DFT results

[DFT (r2SCAN)] orthorhombic AgZrSc (Cmcm, No. 63): 3d-projected electron count per Sc site in the occupied bands = 1.8, centre of gravity of the occupied Sc 3d states with respect to the Fermi energy = -1.39 eV, 4d-projected electron count per Zr site in the occupied bands = 3.2, centre of gravity of the occupied Zr 4d states with respect to the Fermi energy = -1.36 eV, 4d-projected electron count per Ag site in the occupied bands = 9.7, centre of gravity of the occupied Ag 4d states with respect to the Fermi energy = -5.24 eV
[r2SCAN+rVV10] triclinic C19H13Cl2NO2S (P-1, No. 2): nearest-neighbour C–H distance = 1.08 angstrom, nearest-neighbour C–O distance = 1.20 angstrom, nearest-neighbour C–N distance = 1.38 angstrom, nearest-neighbour C–C distance = 1.39 angstrom, nearest-neighbour C–Cl distance = 1.74 angstrom, nearest-neighbour C–S distance = 1.76 angstrom
[DFT (r2SCAN)] tetragonal CdPd5Se (P4/mmm, No. 123): incompressibility = 145 GPa
[DFT (r2SCAN)] tetragonal RhZrSc4 (P4/mmm, No. 123): resistivity–mean free path product along the worst axis = 232 ×10⁻¹⁶ Ω m²
[DFT (r2SCAN)] Y2Pt6B (P-3m1): N(EF) = 0.16 per eV per atom
[DFT (r2SCAN)] Yb4Ni10Ga21 (C2/m): 4s-projected electron count per Ga site in the occupied bands = 1.0, centre of gravity of the occupied Ga 4s states with respect to the Fermi energy = -6.62 eV, 4p-projected electron count per Ga site in the occupied bands = 2.1, centre of gravity of the occupied Ga 4p states with respect to the Fermi energy = -3.73 eV
[DFT (r2SCAN)] tetragonal RhRuCaB2 (I-4m2, No. 119): magnitude of the Ru quadrupole coupling constant = 142 MHz, highest Ru NQR frequency = 42.5 MHz, electric field gradient Vzz at Rh = 11.8 ×10²¹ V/m², asymmetry parameter of the electric field gradient at Rh = 0.00, electric field gradient Vzz at B = 1.68 ×10²¹ V/m², asymmetry parameter of the electric field gradient at B = 0.23
[r2SCAN+rVV10] Ba4AuGa (P4/mmm): ε2 at 3 eV excluding the intraband (Drude) term = 4.6, ε2 at 5 eV excluding the intraband (Drude) term = 3.7
[r2SCAN+rVV10] YMgSc4Se8 (R3m): electric field gradient Vzz at Y = -0.69 ×10²¹ V/m², asymmetry parameter of the electric field gradient at Y = 0.00, electric field gradient Vzz at Mg = -0.22 ×10²¹ V/m², asymmetry parameter of the electric field gradient at Mg = 0.00, magnitude of the Mg quadrupole coupling constant = 1.06 MHz, highest Mg NQR frequency = 0.318 MHz
[r2SCAN+rVV10] orthorhombic PuI3 (Cmcm, No. 63): ⟨V_Bader⟩(Pu) = 22.2 Å3, ⟨V_Bader⟩(I) = 42.5 Å3
[GW (G0W0@r2SCAN)] monoclinic MoVO5 (Cm, No. 8): computed band gap Eg = 1.29 eV; vs observed: MoVO5 (P4/n): band gap 1.6 eV (photoacoustic spectroscopy)
[r2SCAN+rVV10] monoclinic C4H4F3LiO6S (P2_1/c, No. 14): hole effective mass at 19° from [10−1] = 4.6 m0, hole mass 35° off the bc-plane normal = 7.2 m0, hole eff. mass (b direction) = 8.8 m0